Compound & Symmetry & Method & Remark & Result & observed \\
\hline
monoclinic La₂NiMnO₆ & - & B3LYP & - & theoretical least direct gap 3.80 eV; density 6.73 g/cm³ & - \\
trigonal Cs₂PbMo₂O₈ (cesium lead molybdenum oxide) & P-3m1 & HSE06 & - & theoretical least direct gap 4.93 eV & - \\
AlTaN2 & P63/mmc & r²SCAN & - & theoretical least direct gap 1.72 eV & - \\
tetragonal Lu₂O(SeO₃)₂ & P4₂/ncm & HSE06 & - & theoretical least direct gap 4.62 eV; density 7.35 g/cm³; energy above competing phases 13 meV/atom & - \\
orthorhombic RbCaBr₃ (rubidium calcium bromide) & Pnma & PBE & - & theoretical least direct gap 4.57 eV & - \\
trigonal Y₂O₂Se & P-3m1 & HSE06 & - & theoretical least direct gap 3.42 eV & - \\
orthorhombic LaLuS₃ (lanthanum lutetium sulfide) & Pnma & HSE06 & - & theoretical least direct gap 1.34 eV & - \\
PbO & P213 & HSE06 & - & theoretical least direct gap 3.22 eV & PbO (P4/nmm): smallest direct gap = 2.84 eV (300 K, optical absorption) \\
rhombohedral FeRuF₆ (iron ruthenium fluoride) & R-3 & r2SCAN+rVV10 & - & theoretical least direct gap 0.39 eV & - \\
hexagonal NaPuF₄ (sodium plutonium fluoride) & P-6 & r²SCAN & - & theoretical least direct gap 0.72 eV & - \\
tetragonal LiYSe₂ (lithium yttrium selenide) & I4₁/amd & HSE06 & - & theoretical least direct gap 2.41 eV & - \\
tetragonal RbInSiSe₄ & I-4 & HSE06 & - & theoretical least direct gap 2.99 eV & - \\
Co2ClF5 & C2 & r2SCAN+U & - & theoretical least direct gap 1.38 eV & - \\
monoclinic AlSeI & P2₁/m & HSE06 & - & theoretical least direct gap 2.56 eV & - \\
hexagonal Be₃NbN₃ (beryllium niobium nitride) & P-6m2 & HSE06 & - & theoretical least direct gap 2.26 eV & - \\
tetragonal GaAsO₄ & I4₁md & PBE & - & theoretical least direct gap 0.23 eV & - \\
rhombohedral Pb₂Tm₂Te₃S₂ & R-3m & HSE06 & 4f levels left out & theoretical least direct gap 1.71 eV & - \\
cubic SrLu₂O₄ (strontium lutetium oxide) & Fd-3m & HSE06 & - & theoretical least direct gap 5.16 eV & - \\
monoclinic ordered CaBr₀.₅Cl₁.₅ & C2 & r2SCAN+rVV10 & - & theoretical least direct gap 5.79 eV & - \\
rhombohedral RbZn₂(BO₃)F₂ & R32 & HSE06 & - & theoretical least direct gap 6.16 eV & - \\
rhombohedral KNb(BO₃)₂ & R-3 & r2SCAN+rVV10 & - & theoretical least direct gap 3.21 eV & - \\
perovskite BaSnO₃ & - & HSE06 & - & theoretical least direct gap 2.95 eV & smallest direct gap = 3.5 eV (single crystal, onset of direct absorption, approximate, ellipsometry) \\
alpha-SnSe & Pnma & HSE06 & - & theoretical least direct gap 1.02 eV & smallest direct gap = 1.05 eV (orthorhombic layered Pmcn, 300 K, polarised white-light reflection/transmission) \\
tetragonal GeRuO₄ & I4₁md & HSE06 & - & theoretical least direct gap 2.17 eV; density 6.67 g/cm³ & - \\